{"formula": "MgAs2O6", "sg": "P-31m, #162", "xc": "r2SCAN meta-GGA", "magnetization M [μ_B/atom]": 0.00}
{"formula": "CsHo2CuSe4", "sg": "Cmcm, #63", "xc": "DFT (PBE)", "remark": "4f moments left out", "magnetization M [μ_B/atom]": 0.00}
{"formula": "Sc2Ti5B8O2", "sg": "Immm", "xc": "r2SCAN meta-GGA", "formation enthalpy [eV/atom]": -1.54}
{"formula": "Nb5Rh3O", "sg": "P63/mcm, #193", "xc": "r2SCAN meta-GGA", "formation enthalpy [eV/atom]": -0.77}
{"formula": "RbAu", "sg": "P63/mmc, #194", "xc": "HSEsol", "V/N [Å³ per atom]": 36.1, "expt.": "RbAu (Pm-3m): volume = 34.41 Å³/atom (293 K, diffraction)"}
{"formula": "Mn2VO4", "sg": "C2/c", "xc": "r2SCAN meta-GGA", "remark": "the magnetic order is undecided", "magnetization M [μ_B/atom]": 0.00}
{"formula": "CoSe", "sg": "F-43m", "xc": "r2SCAN meta-GGA", "maximum atomic magnetic moment μ_max [μ_B]": 2.24, "volume magnetization μ0M [T]": 0.00, "lowest energy among non-FM spin configurations, referenced to FM [meV per magnetic atom]": -198.4}
{"formula": "KMn2FeS4", "sg": "C2/m", "xc": "r2SCAN meta-GGA", "maximum atomic magnetic moment μ_max [μ_B]": 3.94, "volume magnetization μ0M [T]": 0.00}
{"formula": "TlB6", "sg": "Pm-3m, #221", "xc": "r2SCAN meta-GGA", "V/N [Å³ per atom]": 10.9}
{"formula": "Th2IrN2", "sg": "I4/mmm, #139", "xc": "r2SCAN meta-GGA", "V/N [Å³ per atom]": 19.6}
{"formula": "NaMnTiF6", "sg": "P-31c, #163", "xc": "r2SCAN meta-GGA", "density ρ [g/cc]": 3.30, "formation energy ΔEcp relative to the most competing phases [meV per atom]": 40, "cohesive energy Ec [eV/atom]": 4.82}
{"formula": "K2TiS3", "sg": "Cmcm, #63", "xc": "r2SCAN meta-GGA", "weight loss as sulfur in the first decomposition step [%]": 14.4}
{"formula": "Ta4ReRu3", "sg": "R-3m, #166", "xc": "DFT (PBE)", "V/N [Å³ per atom]": 16.1}
{"formula": "KAsO2", "sg": "Pbcm, #57", "xc": "r2SCAN+rVV10", "V/N [Å³ per atom]": 17.3, "expt.": "volume = 18.03 Å³/atom (diffraction)"}
{"formula": "Na4SI2", "sg": "I4/mmm, #139", "xc": "HSEsol", "calculated smallest direct gap [eV]": 3.49, "calculated Eg (with SOC) [eV]": 3.38, "density ρ [g/cc]": 2.88, "formation energy ΔEcp relative to the most competing phases [meV per atom]": 50}
{"formula": "CsTl2Bi3Te6", "sg": "P-3m1", "xc": "r2SCAN+rVV10", "exothermicity of the O2 uptake reaction [eV per molecule]": 3.80, "gravimetric O2 uptake in the first step [%]": 0.8}
{"formula": "CrRe2Ir2", "sg": "P63/mmc, #194", "xc": "r2SCAN meta-GGA", "bulk modulus B [GPa]": 305}
{"formula": "B2CS", "sg": "R3m, #160", "xc": "r2SCAN meta-GGA", "formation enthalpy [eV/atom]": -0.10}
{"formula": "HgMnV2O6", "sg": "I41/amd, #141", "xc": "r2SCAN+U", "density ρ [g/cc]": 3.45, "formation energy ΔEcp relative to the most competing phases [meV per atom]": 86}
{"formula": "ZrGeTe", "sg": "P4/nmm, #129", "case": "compare: elements", "xc": "DFT-LDA", "V_LDA [Å³ per atom]": 20.60, "LDA formation energy [eV/atom]": -0.885, "expt.": "volume = 21.42 Å³/atom (diffraction)"}
{"formula": "KAg3HgS3", "sg": "P-6c2, #188", "xc": "r2SCAN+rVV10", "V/N [Å³ per atom]": 23.7}
{"formula": "SrCeN2", "sg": "I41/amd, #141", "xc": "r2SCAN meta-GGA", "ε∞ (r2SCAN)": 8.00}
{"formula": "Rb2Ag(CN)2", "sg": "P-1, #2", "xc": "HSE06 hybrid DFT", "calculated smallest direct gap [eV]": 3.35}
{"formula": "Cs2AuTl", "sg": "Fm-3m, #225", "xc": "DFT (PBE)", "magnetization M [μ_B/atom]": 0.00}